Calculated properties

| compound | space group | case | theory | remark | result | experiment |
|---|---|---|---|---|---|---|
| Rb3AuSn4 (100) | Pmmn | film 10.6 angstroms in thickness | r2SCAN+D3(BJ) | - | surface energy 0.37 J/m² | - |
| body-centered cubic tantalum (001) | - | film 4.9 angstroms in thickness | DFT-HSE06 | - | theoretical bandgap 0.00 eV | bulk Ta (Im-3m): band gap = 0 eV (a metal, no gap) |
| Cd5S2SeTe2 (010) | Cm | film 8.7 angstroms in thickness | DFT-HSE06 | - | surface energy 0.27 J/m² | - |
| Mg2CdHgTe4 | Amm2 | bismuth at the tellurium position (BiTe) (next to 1 Cd, 1 Hg and 2 Mg), substitution level 1/16 | DFT-r2SCAN | - | energy of substitution 2.32 eV | - |
| IrRh8 (001) | I4/mmm | film 3.8 angstroms in thickness | DFT (LDA) | - | work function 5.37 eV | - |
| CuP2BiSe6 | R-3 | free-standing 2D crystal, 1 ML | vdW-DF3-opt2 | doubtful | E_vac − E_CBM 4.54 eV | - |
| ZrRhNiIn | F-43m | neutral missing zirconium atom (VZr), 32-atom supercell, referenced to the pure elements | optB88-vdW | doubtful: it includes the strain energy of another functional's geometry | E_form 3.02 eV | - |
| ZnHfN2 (11-20) | P3m1 | film 6.5 angstroms in thickness | DFT-PBEsol | - | surface energy 1.60 J/m² | - |
| BaSr3Au4Sn2 | C2 | - | DFT-r2SCAN | - | atomic volume 28.3 Å³ per atom | - |
| Sr2YCu3O6 (101) | P4/mmm | film 10.7 angstroms in thickness | DFT-PBEsol | doubtful | N(E) within ~0.2 eV of E_F 0.297 states/eV per atom | - |
| CrAuF6 | R-3 | neutral missing chromium atom (VCr), 32 atoms per supercell | DFT-PBEsol | - | theoretical maximum bandgap in the neighbourhood of the Fermi energy 0.208 eV; theoretical highest occupied to lowest unoccupied eigenvalue gap 0.000 eV | - |
| Ta2MoCo9 (0001) | P-3m1 | film 6.2 angstroms in thickness | DFT-PBEsol | - | N(E) within ~0.2 eV of E_F 1.220 states/eV per atom; spin polarization near the Fermi level -50.13 %; largest atomic spin magnetic moment 0.840 μB | - |
| Ni2Al | Pnma | - | PET-OMat-S (machine-learned potential) | - | ΔE_f -0.52 eV per atom | - |
| W2Al (11-20) | P-3m1 | film 13.3 angstroms in thickness | DFT-PBEsol | - | surface energy 2.71 J/m² | - |
| In4Ga3Sb7 | Imm2 | neutral missing gallium atom (VGa) (site 3 of 3), 28 atoms per supercell | DFT (LDA) | - | theoretical highest occupied to lowest unoccupied eigenvalue gap 0.000 eV | - |
| La2Pd2In (100) | P4/mbm | film 7.8 angstroms in thickness | r2SCAN+SOC | doubtful: it includes the strain energy of another functional's geometry | surface energy 1.21 J/m² | - |
| Mn2AuN (11-20) | R-3m | film 7.2 angstroms in thickness | DFT-r2SCAN | - | work function 4.34 eV | - |
| Sr3V2O8 (strontium orthovanadate) | R-3m | gallium at the vanadium position (Ga_V), substitution level 1/4 | MS1 | - | net magnetic moment of the simulation cell (spin only) 2.004 μB; largest atomic spin magnetic moment 0.465 μB | - |
| Sr2InSn | P2_1/m | calcium at the strontium position (CaSr) (next to 4 In and 3 Sn), substitution level 1/16 | SOGGA | - | N(E) within ~0.4 eV of E_F 0.561 states/eV per atom | - |
| Mn2ZnC | R-3m | nitrogen at the carbon position (NC), substitution level 1/7 | DFT-r2SCAN | doubtful | net magnetic moment of the simulation cell (spin only) 34.97 μB | - |
| ZrTaSeTe3 | P3m1 | neutral antisite tantalum on the zirconium sublattice (TaZr), 24-atom supercell, referenced to the pure elements | rVV10 | - | E_form 1.88 eV | - |
| YFeC | P42/mmc | Sr substituting for Y, 1 in 8 | HISS | doubtful | net magnetic moment of the simulation cell (spin only) 21.74 μB | - |
| Ti3Ta2NbRu6 | I4mm | neutral missing ruthenium atom (VRu) (site 1 of 3), 24-atom supercell, referenced to the pure elements | DFT-r2SCAN | - | E_form 1.81 eV | - |
| In3Ga3SSe5 | - | germanium at the gallium position (GeGa) (next to 1 In, 2 S and 1 Se) in a sheet, substitution level 1/9 | DFT (LDA) | doubtful: it includes the strain energy of another functional's geometry | energy of substitution 1.47 eV | - |